When MnCrGa2 (Fm-3m) is calculated with MACE-MPA-0 (machine-learned potential), the average volume per atom is 14 Å3/atom. We ran r²SCAN on TiGeO4 (F-43m) and found that its average volume per atom is 23 Å3/atom. When B2 ZrRu is calculated with GGA-PBE, the average volume per atom is 17 Å3/atom. Experimentally, it has a volume of 17.21 Å³/atom (diffraction). We ran rigid-ion Morse (force field) on SnSi2O6 (C2) and found that its average volume per atom is 15 Å3/atom. We ran GGA-PBE on CoCu (R-3m) (uniaxially strained by -0.75% along [11-20]) and found that its average volume per atom is 11 Å3/atom. When Hf2V2CN3 (C2/m) (ε_biax = +3% in the (100) plane) is calculated with GGA-PBEsol, the average volume per atom is 11 Å3/atom. We ran r2SCAN+rVV10 on WSnS4 (P-6m2) and found that its average volume per atom is 20 Å3/atom. When SnTaTe4 (P-6m2) is calculated with rev-vdW-DF2, the average volume per atom is 29 Å3/atom. When Al2PBi (R-3m) is calculated with revPBE+D3(BJ), the average volume per atom is 20 Å3/atom. We ran LDA on CdSnS2 (R3m) (uniaxially strained by +0.75% along [1-100]) and found that its average volume per atom is 25 Å3/atom. We ran MACE-MPA-0 (machine-learned potential) on Mn2FeNi (P4/mmm) and found that its average volume per atom is 12 Å3/atom. We ran r²SCAN on Si3Sn (P-4m2) (ε_biax = -0.8% in the (001) plane) and found that its average volume per atom is 23 Å3/atom. We ran MACE-MPA-0 (machine-learned potential) on SnPb4Si (P3m1) and found that its average volume per atom is 37 Å3/atom. We ran r²SCAN on HfNbN2 (Cm) (ε_biax = +1% in the (001) plane) and found that its average volume per atom is 11 Å3/atom. We ran GGA-PBE on MgLu2C2 (P-3m1) and found that its average volume per atom is 15 Å3/atom. We ran r²SCAN on OsAl2 (I4/mmm) (-1.6% biaxial strain in the (001) plane) and found that its average volume per atom is 14 Å3/atom. When InAlAsP (R3m) is calculated with SevenNet-l3i5 (machine-learned potential), the average volume per atom is 25 Å3/atom. We ran SevenNet-l3i5 (machine-learned potential) on Pt3NiGeSi3 (Pm) (P = 8 GPa) and found that its average volume per atom is 14 Å3/atom. We ran PET-OMat-S (machine-learned potential) on KLaTi2O6 (I-42m) (ε_biax = +1.5% in the (001) plane) and found that its average volume per atom is 12 Å3/atom. When SnGe7 (Pmm2) (ε_biax = -0.8% in the (001) plane) is calculated with GFN1-xTB (tight binding), the average volume per atom is 25 Å3/atom. We ran SevenNet-l3i5 (machine-learned potential) on NiIr (R-3m) and found that its average volume per atom is 13 Å3/atom. When WMoCo6 (P-6m2) (uniaxially strained by +1% along [0001]) is calculated with PET-OMat-S (machine-learned potential), the average volume per atom is 12 Å3/atom. We ran GGA-PBE on LaAgOS (P3m1) and found that its average volume per atom is 22 Å3/atom. Experiment gives LaAgOS (P4/nmm) a volume of 18.74 Å³/atom (diffraction). We ran EAM (force field) on NiAl2 (P-3m1) and found that its average volume per atom is 13 Å3/atom. We ran GGA-PBE on Ti2N2O (Cmc21) and found that its average volume per atom is 17 Å3/atom. We ran r²SCAN on monoclinic CsH2PO4 (P21/m) (uniaxially strained by -3% along [001]) and found that its average volume per atom is 14 Å3/atom. In experiments on unstrained CsH2PO4 (P21/m), the volume is 14.67 Å³/atom (diffraction). We ran GGA-PBEsol on CdMnSe2 (Cm) (ε_biax = +1.6% in the (010) plane) and found that its average volume per atom is 26 Å3/atom. When GeC4Si3 (P3m1) is calculated with GFN1-xTB (tight binding), the average volume per atom is 12 Å3/atom. We ran GGA-PBEsol on La2PbSnO6 (R-3) (ε_biax = +1% in the (0001) plane) and found that its average volume per atom is 16 Å3/atom. We ran MACE-MPA-0+D3(BJ) (machine-learned potential) on ZnMgBr2I2 (Pmm2) and found that its average volume per atom is 33 Å3/atom. When CdTiBi2 (R-3m) is calculated with GGA-PBEsol, the average volume per atom is 25 Å3/atom. We ran GGA-PBEsol on SrCdF4 (P4/mmm) and found that its average volume per atom is 14 Å3/atom.